compound & symmetry & system & method & remark & result & experiment \\
\hline
Al$_3$CuPt & #156 & +2% (0001) biaxial strain & PBE & - & volume 16 Å³/atom & - \\
GeSc$_2$Se$_2$Te$_2$ & #119 & -3.6% (001) biaxial strain, out-of-plane dimension fixed & TASK & - & directionally averaged hole effective mass (harmonic mean) 0.137 m_e & - \\
FeSi-type RuSi & P213 & +2.4% biaxial strain in the (001) plane & PBEsol & - & density ρ 8.114 g/cm^3; mean nearest-neighbor separation 2.387 angstrom; smallest first-neighbour distance of ruthenium 2.387 angstrom; largest Ru–ligand distance in the first coordination shell 2.914 angstrom; relative change in the (001) interplanar spacing -2.318 % & unstrained RuSi (FeSi type, P213): density 8.25 g/cm³ \\
hexagonal CuSe & - & - & TPSS & doubtful: it includes the strain energy of another functional's geometry & enthalpy of formation 0.0 eV/atom & formation enthalpy -39.6 kJ/mol, or -0.205 eV per atom (at 298 K, by calorimetry) \\
ordered SnS$_{0.5}$Se$_{0.5}$ & #123 & - & r2SCAN & - & density ρ 5.572 g/cm^3; mean nearest-neighbor separation 2.959 angstrom; a 4.189 angstrom; lattice parameter c 5.918 angstrom; mean Sn-site bond distance (CN = 6) 2.961 angstrom & - \\
wurtzite InAs & - & - & PBEsol & - & density ρ 5.587 g/cm^3; mean nearest-neighbor separation 2.634 angstrom; a 4.296 angstrom; lattice parameter c 7.058 angstrom; mean As-site bond distance (CN = 4) 2.636 angstrom & a = 4.274 Å (wurtzite); InAs (cubic, F-43m): density 5.667 g/cm³ (300 K) \\
GaIn$_2$P$_3$ & #44 & shear strain of +1.12% between the [010] and [100] directions & PBEsol & - & calculated E$_{gap}$ 0.8 eV & - \\
Ga$_4$ZnHgS$_8$ & #5 & at 1.5 GPa & PBE & - & m$_e$* 0.21 m_e & - \\
LuVB4 & Pbam, #55 & - & PBE & - & a 5.952 angstrom; length of lattice vector b 11.52 angstrom; lattice parameter c 3.386 angstrom & - \\
Nb$_2$ZrPb$_3$O$_9$ & #123 & -2% (001) biaxial strain & LAK & - & DOS within ~0.4 eV of E$_F$ 0.279 states/eV per atom & - \\
hcp Cu & P63/mmc & - & PET-MAD-S 1.6 (machine-learned potential) & - & elastic stiffness constant C$_{44}$ 38.26 GPa & - \\
In2SeS & P-3m1 & - & PET-OMAD-S+D3(BJ) (machine-learned potential) & - & bulk modulus B$_0$ 38 GPa & - \\